First-principles data

Mg$_{10}$Si$_{3}$O$_{14}$(OH)$_{4}$ in Pnn2, #34 was studied in B3LYP, where its formation energy equals -2.71 eV/atom. When Mg10Si3O14(OH)4 (superhydrous B, Pnnm) is measured, the formation enthalpy is -9328 kJ/mol (298 K, drop-solution calorimetry).
Ce3Pd3Bi4 in I-43d was studied in vdW-DF3-opt2, where its formation energy equals -0.79 eV/atom.
Pd2Si in P-62m was studied in BEEF-vdW, where its formation energy equals -0.63 eV/atom. When it is measured, the formation enthalpy is -240.2 kJ/mol, or -0.8297 eV/atom.
Within optB88-vdW, Li2ZnGe in F-43m is found to have a formation energy of -0.36 eV/atom.
cobalt monoboride in Pnma, #62 was studied in RPBE, where its formation energy equals -0.36 eV/atom.
Within r²SCANh, AlB2-type YB2 in P6/mmm is found to have a formation energy of -0.63 eV/atom.
pyrochlore Y2Ti2O7 in Fd-3m was studied in MS2, where its formation energy equals -3.48 eV/atom. In the lab, Y2Ti2O7 (Fd-3m) shows a formation enthalpy of -3874 kJ/mol (298 K).
BaLa2In2Se7 in Pbam was studied in B3LYP, where its formation energy equals -1.66 eV/atom.
copper diphosphide in P2$_{1}$/c, #14 was studied in DFT (r2SCAN), where its formation energy equals -0.17 eV/atom. In experiments on CuP2 (P21/c), the formation enthalpy is -29 kcal/mol (298 K).
CdI2-type MgI2 in P-3m1 was studied in LAK, where its formation energy equals -1.11 eV/atom. As measured, MgI2 (P-3m1) has a formation enthalpy of -367 kJ/mol (CdI2 type).
iridium disulfide in Pnma, #62 was studied in BEEF-vdW, with its ensemble's spread, where its formation energy equals -0.36 eV/atom. Experimentally, it has a formation enthalpy of -138 kJ/mol.
cesium tin(IV) iodide in Fm$\bar{3}$m, #225 was studied in MS2, where its formation energy equals -0.98 eV/atom.
CuAl2-type Zr$_{2}$Ni was studied in r²SCAN+D4, where its formation energy equals -0.29 eV/atom. When it is measured, the formation enthalpy is -112 kJ/mol, or -0.386 eV/atom (powder, calorimetry).
Within optB88-vdW, L21 Co$_{2}$FeSi is found to have a formation energy of -0.28 eV/atom. Experiment gives it a formation enthalpy of -154 kJ/mol (powder, 298 K, high-temperature direct synthesis calorimetry).
Na$_{2}$CdSnS$_{4}$ (sodium cadmium tin sulfide) in C2, #5 was studied in BEEF-vdW, where its formation energy equals -0.84 eV/atom.
Ba$_{3}$GeS$_{5}$ in Pnma, #62 was studied in PBE0, where its formation energy equals -1.80 eV/atom.